PBEsol predicts that the iron molybdenum silicide FeMoSi2 in P2_1 has a cell volume per atom of 12.6 Å^3/atom.

PBEsol gives SnSi3 in P3m1 a cell volume per atom of 23.3 Å^3/atom.

MACE-MPA-0 (machine-learned potential) gives vacancy-ordered double perovskite cesium hafnium chloride a cell volume per atom of 34.9 Å^3/atom.

PBEsol gives CdHgTe2 in P3m1 a cell volume per atom of 34.2 Å^3/atom.

r2SCAN+rVV10 predicts that the zirconium titanium nitride ZrTi5N6 in C2/m has a cell volume per atom of 9.9 Å^3/atom.

PBEsol gives ordered Mg0.6Zn0.4O in C2/m a cell volume per atom of 9.5 Å^3/atom.

PBEsol predicts that HfFe6Ge6 in P6/mmm (remark: not the ground state) has a cell volume per atom of 12.9 Å^3/atom. Experiment gives it a volume of 13.47 Å³/atom (diffraction).

PET-OMat-S (machine-learned potential) gives AlVO4 (aluminum vanadate) in I-4m2 a cell volume per atom of 10.6 Å^3/atom.

MACE-MPA-0 (machine-learned potential) gives ordered Hf0.5Ti0.5VO4 in Pm a cell volume per atom of 17.9 Å^3/atom.

PBEsol predicts that the W-Mo compound WMo2 in Fmmm has a cell volume per atom of 15.5 Å^3/atom.

PBEsol gives Cr2In in I4/mmm a cell volume per atom of 14.1 Å^3/atom.

PET-OMat-S (machine-learned potential) gives ordered Na0.5Li0.5NbO3 in R3 a cell volume per atom of 12.0 Å^3/atom.

Stillinger-Weber (force field) predicts that ordered Zn0.5Hg0.5S0.5Te0.5 in P3m1 has a cell volume per atom of 26.6 Å^3/atom.

PET-OMat-S (machine-learned potential) gives ZrNi4As2 in P42/mnm a cell volume per atom of 13.4 Å^3/atom.

r2SCAN predicts that the tungsten hafnium tin sulfide W2HfSnS8 in C2/m has a cell volume per atom of 21.7 Å^3/atom.

LDA predicts that anatase-type tin dioxide has a cell volume per atom of 13.3 Å^3/atom. When SnO2 (P42/mnm) is measured, the volume is 11.92 Å³/atom (diffraction).